Simulation summary

According to r2SCAN+D3(BJ)-ATM, AlBa2NbO6 (Fm-3m, no. 225) has an energy of formation of -3.27 eV/atom.
According to rVV10, In2SSe5Y2 (Cm, no. 8) has an energy of formation of -1.19 eV/atom.
At the HSE06+D3(BJ) level, Bi2Se2Te (Immm) shows a calculated band gap of 0.46 eV. As measured, Bi2Se2Te (alloy, R-3m) has a band gap of 0.25 eV (ARPES at 10-80 K).
At the r2SCAN+D3(BJ)-ATM level, Ta5V (P4/mmm, no. 123) (uniaxially strained by -3% along [110]) shows a calculated band gap of 0.00 eV.
According to hybrid DFT (HSE06), IrSiY2 (Amm2, no. 38) (uniaxially strained by -1% along [001]) has a density of states within about 0.2 eV of the Fermi level of 0.494 states/eV per atom, a mean Fermi velocity of 3.862 10⁵ m/s, an energy relative to the unstrained cell of 0.577 meV/atom and a uniaxial stress, positive in tension of -0.827 GPa.
At the DFT (r2SCAN) level, Ta3NbGa2B2 (Cm) shows an energy of formation of -0.51 eV/atom.
According to DD-RSH-CAM, I4PbTl2 (C2/m, no. 12) has a calculated band gap of 3.13 eV.
At the HSE06+D3 level, Ga2SeTe (R3m, no. 160) ((0001) plane strained biaxially by +3%) shows a calculated band gap of 0.81 eV. In the lab, GaTe0.5Se0.5 (alloy, monoclinic, C2/m) shows a band gap of 1.8 eV (nanostructure, photoluminescence).
According to DFT-PBEsol, CN3Ti2W2 (Pmm2, no. 25) has a bulk modulus of 326 GPa.
At the MACE-MPA-0 (machine-learned potential) level, PdAu2Zn2 (R-3m) (-1.5% biaxial strain in the (0001) plane) shows an energy relative to the unstrained cell of 4.379 meV/atom and a mean in-plane stress, positive in tension of -2.895 GPa.
According to optB88-vdW, Ca4AgZn (P4/mmm) has a volume of 30.3 Å³/atom.
According to r2SCAN+rVV10, S2Te2VW (P3m1, no. 156) (remark: without LO-TO splitting) has a top optical phonon of 392 cm-1.